Compound; Symmetry; System; Functional; Remark; Result; experiment
MgZn5O6; Cm; +0.8% biaxial strain in the (001) plane; rigid-ion Morse (force field); -; V/N 12 Å^3/atom; -
magnesium sulfide MgS; #186; -; GGA-PBE; -; electron band mass 0.26 m_e; -
WMo3S6Se2; Cm; at 6 GPa; TASK; -; harmonic average of the effective mass of holes over crystal directions 0.544 m_e; -
zinc-blende GaSb; F-43m; -0.8% uniaxial strain along [001]; DFT-LDA; -; "strain energy per atom 0.388 meV/atom; stress along the uniaxial loading direction (positive for tension) -0.493 GPa"; -
gadolinium yttrium bromide GdYBr6; -; ultrathin sheet; HSE; -; E_vac − E_VBM 8.4 eV; -
indium gallium oxide InGaO3; #148; +1.6% strain along the [0001] axis, no transverse cell relaxation; PW91; -; computed band gap E_g 1.7 eV; unstrained InGaO3 (β-Ga2O3 type, C2/m): band gap = 3.3 eV (approximate)
ordered Ba0.5Sr0.5Bi3; #123; -3% strain along the [100] axis, no transverse cell relaxation; GGA-PBEsol; -; stress along the uniaxial loading direction (positive for tension) -1.948 GPa; -
lutetium scandium tantalum oxide LuScTa2O8; #3; -3% strain along the [001] axis, no transverse cell relaxation; GGA-PBEsol; -; "average nearest-neighbor distance 1.947 Å; shortest O–neighbor distance in the first coordination shell 1.884 Å; maximum first-shell bond length around oxygen 2.247 Å"; -
copper gallium oxide CuGaO2; #156; -; PBE+U; -; V/N 12 Å^3/atom; CuGaO2 (R-3m): volume = 11.32 Å³/atom (diffraction)
TiTaC; P3m1; -; GGA-PBE; -; "N(E) within ~0.2 eV of E_F 0.998 states/eV per atom; Fermi-surface average of v_F 2.595 10⁵ m/s"; -
ordered KTa0.5Nb0.5O3; #99; under uniaxial strain of -1.5% in the [100] direction; GGA-PBE; -; computed smallest direct gap 2.416 eV; -
sodium manganese nickel oxide Na3MnNi2O6; #12; -; PBE+U; -; formation enthalpy -1.6 eV per atom; -
cesium neodymium titanium oxide CsNdTi2O6; #123; -; GGA-PBE; -; total magnetic moment per atom 0.3 μB per atom; -
ordered Sn0.25Si0.75O2; #71; -; PBE0@PBE; -; computed smallest direct gap 5.981 eV; -
GaNbC2; P63mc; -; GGA-PBE; -; formation enthalpy 0.3 eV per atom; -
ordered In0.5Al0.5Sb; #156; under uniaxial strain of +1.5% in the [11-20] direction; GW (G0W0@PBE); -; computed smallest direct gap 0.832 eV; -
B1 HfC; -; external pressure of 3 GPa; PET-OMAD-S (machine-learned potential); -; V/N 12 Å^3/atom; -
C15 TaCo2; -; +3.6% strain along the [001] axis, no transverse cell relaxation; GGA-PBE; -; "N(E) within ~0.2 eV of E_F 1.459 states/eV per atom; DOS spin polarization near E_F -28.69 %; maximum site-projected spin moment 0.436 μ_B; strain energy per atom 17.93 meV/atom; stress along the uniaxial loading direction (positive for tension) 12.17 GPa"; -
SiCu3; #221; -; DFT-LDA; -; formation enthalpy -0.1 eV per atom; SiCu3 (phase not stated): formation enthalpy = -13.6 kJ/mol
SnGe3O8; C2/m; -0.5% biaxial strain in the (001) plane; SevenNet-0 (machine-learned potential); -; V/N 10 Å^3/atom; -
thortveitite-type Cd2As2O7; #12; (001)-plane biaxial strain: +1.5%; PET-MAD-S 1.6 (machine-learned potential); -; V/N 14 Å^3/atom; unstrained Cd2As2O7 (C2/m): volume = 13.55 Å³/atom (293 K, diffraction)
ordered Sn0.625Ge0.375; #8; under uniaxial strain of +3% in the [010] direction; r²SCAN; -; V/N 31 Å^3/atom; -
MnZnF4; I41/a; -; PET-OMat-S (machine-learned potential); "not the ground state; without LO-TO splitting"; highest Γ-point phonon frequency 465 cm^-1; -
ordered Al0.25In0.75P; #215; +2% strain along the [110] axis, no transverse cell relaxation; HSE06@PBE; -; computed band gap E_g 1.8 eV; Al0.25In0.75P (alloy, P63mc): band gap = 2.05 eV (nanostructure, 300 K, cathodoluminescence)